Calculated properties

When C4H16Cl4FeN2 (P21/c, monoclinic) (at 2 GPa) is calculated with rVV10, the V/N is 9.9 Å³ per atom. As measured, C4H16Cl4FeN2 (P21/c) at ambient pressure has a volume of 11.92 Å³/atom (173 K, diffraction).